rhombohedral Mo₂W₃Ta₂ (No. 166), +2% biaxial strain parallel to (0001) / r²SCAN / cell length a: 4.597 Å / unit-cell parameter c: 19.09 Å / density ρ: 15.77 g/cc / average distance from each atom to its closest neighbor: 2.700 Å / shortest Ta–neighbor distance in the first coordination shell: 2.697 Å / longest Ta bond length in the first coordination shell: 3.219 Å
BaHfSb2O8 (P-3m1) / PBEsol / mean atomic volume: 17.7 Å³/atom
SrZnF4 (I41/a) / r²SCAN / optical absorption threshold at 10 per micron: 7.093 eV / reflectance R at λ = 589 nm: 3.756 % / 589 nm refractive index: 1.481 / imaginary part of the refractive index at 589 nm: 0.000 / 193 nm refractive index: 1.659 / imaginary part of the refractive index at 193 nm: 0.086 [experimental value: refractive index 1.455 (at 589 nm, mean index of uniaxial crystal)]
D03 triiron aluminide, +1.5% uniaxial strain parallel to [110] / HSEsol / total magnetic moment per atom: 1.99 μB per atom [experimental value: unstrained Fe3Al (Fm-3m): saturation moment per atom 1.3 μB]
Co4Au5 (I4/mmm), spins alternating (001) planes / PBEsol+SOC / DOS near E_F (about ±0.4 eV): 1.389 states/eV per atom / max. atomic spin moment m_s: 1.657 μ_B / largest absolute orbital contribution to an atom's magnetic moment: 0.077 μ_B / ΔE vs. the FM-initialized calculation: 179.2 meV per Co atom
trigonal CoSb₂O₆ (cobalt antimonate) (No. 162) / PBEsol / formation enthalpy: -1.27 eV atom⁻¹
Co2Au3In2Bi (Pmm2), at 12 GPa / PBEsol / total magnetic moment per atom: 0.19 μB per atom
Cu2HgSnTe4 (C2) / r²SCAN / mean atomic volume: 30.3 Å³/atom
tetragonal MgB₂S₄ (No. 87) / PBEsol / directionally averaged hole effective mass (harmonic mean): 0.623 m₀ / arithmetic mean of the Voigt and Reuss shear moduli: 27.04 GPa / isotropic Young's modulus in the Voigt–Reuss–Hill (VRH) scheme: 66.40 GPa / C11: 67.83 GPa / C12: 20.44 GPa
monoclinic CaSr₅O₆ (No. 12), -3% biaxial strain parallel to (010) / MACE-MPA-0 (machine-learned potential) / mean atomic volume: 16.3 Å³/atom
cubic Mn₂Sc (No. 227), fixed ScOs₂ cell / PBEsol / C44: 45.89 GPa / max. atomic spin moment m_s: 0.628 μ_B / Poisson's ratio (Voigt–Reuss–Hill average): 0.255 / polycrystalline longitudinal sound velocity: 4.291 km s⁻¹ / S-wave velocity of the polycrystalline material: 2.462 km s⁻¹ / elastic-constant Debye temperature T_D: 321.0 K
monoclinic C₂H₄N₂O₂ (No. 14) / HSE06+D3(BJ) / electron effective mass: 1.19 m₀
Hg3Zn3S4Se2 (P3m1) / LDA (remark: doubtful: it includes the strain energy of another functional's geometry) / formation enthalpy: -0.45 eV atom⁻¹
trigonal AlGa₅N₃As₃ (No. 156) / r2SCAN-L / calculated electronic band gap: 0.00 eV
tetragonal Nd₂CuO₄ (neodymium cuprate) (No. 139) / r2SCAN-L / DOS near E_F (about ±0.2 eV): 0.773 states/eV per atom / near-E_F spin polarization: 88.93 % / max. atomic spin moment m_s: 2.699 μ_B [experimental value: ordered moment 1.3 μB (for Nd, roughly, at 0.4 K, by neutron scattering, on a single crystal)]
FeCuP2O6 (R3) / PBEsol (remark: doubtful: the cells may be in different spin or electronic states, so their differences needn't come from the stated change) / optical absorption threshold at 10 per micron: 0.491 eV / reflectance R at λ = 589 nm: 15.45 % / 589 nm refractive index: 2.021 / imaginary part of the refractive index at 589 nm: 0.659 / 193 nm refractive index: 1.645 / imaginary part of the refractive index at 193 nm: 0.526
C49 zirconium disilicide, (010) biaxial strain, ε_∥ = +2%, ε_⊥ = 0 / r²SCAN / DOS near E_F (about ±0.2 eV): 0.246 states/eV per atom / E_strain: 14.03 meV per atom / mean in-plane normal stress in the tension-positive convention: 6.435 GPa
cubic LaMnO₃ (lanthanum manganite) (No. 221) / LAK / formation enthalpy: -3.08 eV atom⁻¹ [experimental value: LaMnO3 (Pnma): formation enthalpy -1425 kJ/mol (298.15 K, experimental standard enthalpy)]
orthorhombic AlZnMg₆ (No. 38) / vdW-DF2 / calculated electronic band gap: 0.00 eV
W (tungsten) / HSE06 / DOS near E_F (about ±0.2 eV): 0.303 states/eV per atom / ⟨v_F⟩: 9.783 10⁵ m/s
rhombohedral BC₂V₆ (No. 148) / r²SCAN / DOS near E_F (about ±0.2 eV): 0.714 states/eV per atom
orthorhombic AgScSrTe₃ (No. 63) / PBEsol (remark: doubtful: the gap is so narrow that the bands may be inverted) / electron effective mass: 0.62 m₀
RuCoIr6 (P4/mmm), at 2.5 GPa / LDA / DOS near E_F (about ±0.2 eV): 1.132 states/eV per atom
monoclinic FeY₂C₂ (No. 12) / PBEsol / formation enthalpy: -0.35 eV atom⁻¹
rhombohedral BiAu₂AgSr₄ (No. 166) / HSE06 / calculated electronic band gap: 0.00 eV
rhombohedral ordered TlGaS₁.₅Se₀.₅ (No. 160) / r2SCAN+D3(BJ) / formation enthalpy: -0.47 eV atom⁻¹
Lu8AsPS4 (Amm2) / MS-B86bl (remark: doubtful: it includes the strain energy of another functional's geometry) / formation enthalpy: -1.40 eV atom⁻¹
monoclinic ordered Hf₀.₂₅Zr₀.₅Ti₀.₂₅N (No. 5) / MACE-MPA-0 (machine-learned potential) / S-wave velocity of the polycrystalline material: 3.976 km s⁻¹ / elastic-constant Debye temperature T_D: 584.2 K
trigonal HgTe (mercuric telluride) (No. 154) / PBE0@PBE / calculated minimum direct energy gap: 1.866 eV [experimental value: HgTe (zincblende, F-43m): band gap 0.0 eV (298 K, zero-gap, direct)]
trigonal FeGe₂C₆P₆ (No. 147), fixed FePb₂C₆P₆ cell / rVV10 / bulk modulus B_0: 8 GPa
orthorhombic ZnInCsSe₂ (No. 67) / HSE06 / calculated minimum direct energy gap: 0.545 eV
tetragonal Ga₃AgBa (No. 107), sheared by +1.12% between the [001] and [100] axes / PBEsol / DOS near E_F (about ±0.2 eV): 0.417 states/eV per atom / E_strain: 0.325 meV per atom / tangential stress: 0.421 GPa